r²SCAN+rVV10 run on ZnBe2Se3 (Cmc21) finished: ΔHf = -0.89 eV atom⁻¹
PBE+U run on Cr₂LiO₄ (P2₁/c) finished: ΔHf = -2.23 eV atom⁻¹
r²SCAN+rVV10 run on 4H-tin(IV) sulfide finished: ΔHf = -0.52 eV atom⁻¹; vs experiment: SnS2 (hexagonal, P-3m1): formation enthalpy -153.6 kJ/mol (298.15 K)
DFT-r2SCAN run on LuAgLi₂Cl₆ (C2) finished: ΔHf = -1.97 eV atom⁻¹
r²SCAN+D4 run on Zn2TeCl2 (I-4m2) finished: ΔHf = -0.99 eV atom⁻¹
DFT-r2SCAN run on Al₂Cu₃ (P3̄m1) finished: ΔHf = -0.15 eV atom⁻¹; vs experiment: Al2Cu3 (phase not stated): formation enthalpy -26.2 kcal/mol (298 K)
DFT-r2SCAN run on Ga₂Th (P6/mmm) finished: ΔHf = -0.73 eV atom⁻¹; vs experiment: Ga2Th (I41/amd): formation enthalpy -165.3 kJ/mol, or -0.5711 eV/atom (298.15 K, high-temperature gallium solution calorimetry)
r²SCAN0 run on Rb3LaBr6 (R-3) finished: ΔHf = -2.21 eV atom⁻¹